First-principles data

compound	symmetry	case	theory	remark	highest-frequency Γ mode without LO–TO splitting [1/cm]	observed
Fe₄Ni	R-3m	-	EAM (force field)	without LO-TO splitting	283	-
ST12 Ge	-	-1.2% uniaxial strain parallel to [110]	Tersoff (force field)	without LO-TO splitting	294	unstrained Ge (diamond, Fd-3m): highest zone-centre phonon = 300.7 cm⁻¹ (single crystal, 298 K, Raman scattering)
rock-salt SrS	-	-	LDA	without LO-TO splitting	194	zone-centre TO phonon = 194 cm⁻¹ (NaCl type)
V2Ti2CN3	Pmm2	-	PET-MAD-S 1.6 (machine-learned potential)	without LO-TO splitting	646	-
Pb₃Si₃N₈	P-6	-	MACE-MPA-0+D3(BJ) (machine-learned potential)	without LO-TO splitting	865	-
LaRu2Ge2	I4/mmm	+2% biaxial strain in the (110) plane	PBEsol	without LO-TO splitting	283	-
Pt2Si3	P63/mmc	-1.5% biaxial strain in the (0001) plane	MACE-MPA-0 (machine-learned potential)	without LO-TO splitting	341	-
2H-AlP	-	biaxially strained by -3.6% in the (11-20) plane, cell otherwise fixed	MACE-MPA-0+D3(BJ) (machine-learned potential)	without LO-TO splitting	469	-
CuAu-ordered Ga2SbAs	P-4m2	-1.6% biaxial strain in the (100) plane	PET-OMat-S (machine-learned potential)	without LO-TO splitting	240	-
ordered Cd₀.₇₅Zn₀.₂₅Se	P-43m	same cell size and shape as Cd₃ZnS₄	Stillinger-Weber (force field)	without LO-TO splitting	330	-
Cu3Au-type Pd₃Sn	-	-	LDA	without LO-TO splitting	211	-
NiCu2	Fm-3m	-	EAM (force field)	without LO-TO splitting	243	-
TiO₂	C222₁	-	PBE	without LO-TO splitting	981	TiO2 (rutile, P42/mnm): highest zone-centre phonon = 826 cm⁻¹ (Raman-active B2g mode)
Ge₃C	P-4m2	-	PET-OMAD-S (machine-learned potential)	without LO-TO splitting	564	-
ordered GaSe₀.₅S₀.₅	Pmn2₁	-	PBEsol	without LO-TO splitting	366	GaSe0.5S0.5 (alloy, layered hexagonal, P63/mmc): highest zone-centre phonon = 340 cm⁻¹ (Raman spectroscopy)
B2 LiHg	-	-	LDA	without LO-TO splitting	290	-
B₄PN₃	P-43m	-	GFN1-xTB (tight binding)	without LO-TO splitting	1081	-
tetragonal SrC₂	-	-	PBEsol+D4	without LO-TO splitting	1867	highest zone-centre phonon = 1850 cm⁻¹ (powder)
SnO2	P63mc	+4.5% biaxial strain in the (0001) plane, other dimensions held	PBE+D3(BJ)	without LO-TO splitting	474	unstrained SnO2 (P42/mnm): highest zone-centre phonon = 781 cm⁻¹ (Raman)
K₂TaF₄Cl₂	P4/mmm	-	MACE-MPA-0 (machine-learned potential)	without LO-TO splitting	476	-
zinc-blende InP	F-43m	under biaxial strain of +2% in the (001) plane	GFN1-xTB (tight binding)	without LO-TO splitting	325	unstrained InP (zinc blende (B3), F-43m): highest zone-centre phonon = 306.9 cm⁻¹ (confocal micro-Raman)
MgPdO₂	R-3m	-	MACE-MPA-0 (machine-learned potential)	without LO-TO splitting	420	-
wurtzite CdS	-	under biaxial strain of -1.6% in the (0001) plane	Stillinger-Weber (force field)	without LO-TO splitting	391	CdS (F-43m): highest zone-centre phonon = 246 cm⁻¹ (film, 4.1 nm, 100 K, in situ resonant Raman)
IrRh	P4/mmm	biaxially strained by -2.25% in the (001) plane, cell otherwise fixed	PET-OMAD-S (machine-learned potential)	without LO-TO splitting	236	-
InBPSb	R3m	-	MACE-MPA-0 (machine-learned potential)	without LO-TO splitting	520	-
CSi2N4	P21/m	-	GFN1-xTB (tight binding)	without LO-TO splitting	1099	-
Hg6SeS2Te3	P31m	-	SevenNet-0 (machine-learned potential)	without LO-TO splitting	226	-
low quartz (SiO₂)	-	biaxially strained by +1.6% in the (0001) plane, cell otherwise fixed	PBE	without LO-TO splitting	1143	unstrained SiO2 (P3221): highest zone-centre phonon = 1157 cm⁻¹ (1.5 K, infrared reflectivity fit)
AlN	P6₃/mmc	initially NiAs-type	PBE	without LO-TO splitting	777	AlN (F-43m): highest zone-centre phonon = 646 cm⁻¹ (film, infrared spectroscopic ellipsometry)
InGaAlP₃	P3m1	-	GFN1-xTB (tight binding)	without LO-TO splitting	379	-
MoIrSi	F-43m	on the lattice of MoCoSi	PBE	without LO-TO splitting	385	-
B₂NAs	P-4m2	under biaxial strain of -0.5% in the (110) plane	PBEsol	without LO-TO splitting	841	-